Simulation summary

Q: What does DFT-PBEsol give for α-quartz beryllium difluoride (remark: doubtful)?
A: The volume is 11.2 Å³/atom.
Measurements on it find a volume of 11.21 Å³/atom (100 K, diffraction).

Q: What does DFT-PBEsol give for C54 titanium disilicide (under uniaxial strain of -1.5% in the [010] direction)?
A: The volume is 13.6 Å³/atom.
Experimentally, unstrained TiSi2 (Fddd) has a volume of 14.14 Å³/atom (diffraction).

Q: What does DFT (LDA) give for zinc-blende cadmium(II) telluride (+1% equibiaxial strain in (001))?
A: The volume is 32.8 Å³/atom.
In the lab, unstrained CdTe (F-43m) shows a volume of 34.01 Å³/atom (diffraction).

Task: estimate the non-SCC DFTB (tight binding) result for alpha-quartz SiO2 in P3121 (at 8 GPa).
Answer: volume 10.4 Å³/atom
When SiO2 (P3221) at ambient pressure is measured, the volume is 12.56 Å³/atom (298 K, diffraction).

Q: What does SevenNet-0 (machine-learned potential) give for RuO2 in P42/mnm (+2.25% uniaxial strain along [110])?
A: The volume is 10.9 Å³/atom.
In experiments on unstrained RuO2 (P42/mnm), the volume is 10.46 Å³/atom (diffraction).

Q: What does MACE-MPA-0 (machine-learned potential) give for rock-salt barium monotelluride?
A: The volume is 44.4 Å³/atom.
When it is measured, the volume is 42.62 Å³/atom (diffraction).

Q: What does PBE+SOC give for rock-salt scandium mononitride?
A: The volume is 11.5 Å³/atom.
In the lab, it shows a volume of 10.94 Å³/atom (diffraction).

Q: What does PET-OMat-S (machine-learned potential) give for fcc scandium(II) hydride?
A: The volume is 9.1 Å³/atom.
In experiments on ScH2 (Fm-3m), the volume is 9.12 Å³/atom (diffraction).

Q: What does vdW-DF give for In2PAs in R-3m?
A: The volume is 24.5 Å³/atom.

Task: estimate the DFT-PBE result for antifluorite disodium selenide (+3% equibiaxial strain in (001)).
Answer: volume 27.8 Å³/atom
When unstrained Na2Se (Fm-3m) is measured, the volume is 26.31 Å³/atom (diffraction).

Task: estimate the DFT (LDA) result for GaAlN2 in R-3m.
Answer: volume 8.7 Å³/atom

Q: What does DFT-PBE give for ScV in Pm-3m (remark: not the ground state)?
A: The volume is 19.6 Å³/atom.

Q: What does DFT-PBEsol give for Si2N2O in Cmc21 (+3% uniaxial strain along [010])?
A: The volume is 12.2 Å³/atom.
When unstrained Si2N2O (Cmc21) is measured, the volume is 11.76 Å³/atom (diffraction).

Task: estimate the DFT-PBEsol result for CaMgS2 in P4/mmm.
Answer: volume 20.1 Å³/atom

Q: What does optB86b-vdW give for MoN3TaW in P3m1?
A: The volume is 10.4 Å³/atom.

Task: estimate the PET-OMAD-S (machine-learned potential) result for SrAs2O6 in P-31m.
Answer: volume 12.7 Å³/atom